α-quartz GeO2 (P3121), (10-11) surface, 10.3 Å film by hybrid DFT (HSE06) => specific surface energy 1.44 J/m2
tantalum dioxide fluoride (TaO2F) (No. 74), Hf atom occupying a Ta lattice site (Hf(Ta)), 1 in 8 by MACE-MPA-0 (machine-learned potential) => substitutional energy -0.53 eV
AlN2Sc(11-20) surface (No. 156), 8.3 Å film by DFT (r2SCAN) => EA 1.88 eV
NaCl-type uranium monobismuthide by DFT (r2SCAN) (remark: doubtful) => aggregate compressional wave velocity VP 2.879 km/s, polycrystalline transverse sound velocity 1.612 km/s, Debye temperature from elastic wave velocities 164.0 K
Au2BiSr2, slab cut parallel to the (110) plane, about 14 Å thick (on the ordered crystal's own axes), with Ca for the outermost Sr by DFT (r2SCAN) => calculated bandgap energy 0.00 eV
Sr4Ru2CoNiSi4 (I-42m) by hybrid DFT (HSE06) => density of states N(E) averaged over approximately EF ± 0.4 eV 0.442 states/eV per atom, Voigt–Reuss–Hill shear modulus 31.97 GPa, Hill Young's modulus EH 75.38 GPa, frequency of the highest optical mode at Γ in the computed cell 436.7 cm-1, excess enthalpy over a mechanical mixture of P-4m2 Sr2RuCoSi2 and P-4m2 Sr2RuNiSi2 -1.088 meV/atom, Poisson's ratio νH in the Hill approximation 0.179
Ag2HgS2Se2Si (No. 5), O atom occupying a S lattice site (O(S)), 1 in 8 by r2SCAN+rVV10 => calculated max. energy gap near EF 0.766 eV, calculated highest occupied to lowest unoccupied eigenvalue gap 0.766 eV
AsBa2SbZn(100) surface (No. 11), 14.9 Å film by DFT (r2SCAN) => E_vac − E_VBM 3.09 eV
FIrS (No. 156), 2D sheet, 1 layer by HSE06+BSE => EB of the lowest-lying direct exciton 1.337 eV, optical gap (lowest bright exciton) 2.160 eV
ClSbTe (No. 156), 2D sheet, 2 layers by rVV10 (remark: doubtful) => E_vac − E_VBM 6.97 eV
Mg2Si (Fm-3m) by N12 => formation energy per atom -0.06 eV/atom; vs experiment: formation enthalpy = -67 kJ/mol
CHf2N2V(11-20) surface (No. 156), 6.3 Å film by DFT (r2SCAN) => specific surface energy 3.01 J/m2
O2RbSb(001) surface (No. 15), 4.7 Å film by HSE12s+SOC (remark: doubtful: it includes the strain energy of another functional's geometry) => specific surface energy 0.24 J/m2
AlAs5BGa3(100) surface (No. 44), 7.7 Å film by r2SCAN+D3(BJ) => calculated min. direct gap 0.942 eV
Cu2GeSSe2 (No. 8) by hybrid DFT (HSE06) => calculated max. energy gap near EF 1.129 eV, calculated highest occupied to lowest unoccupied eigenvalue gap 1.129 eV
Sc3Ga, (10-10) film, about 11 Å thick, with Fe for the outermost Sc by hybrid DFT (HSE06) => total magnetic moment per atom 0.87 Bohr magnetons per atom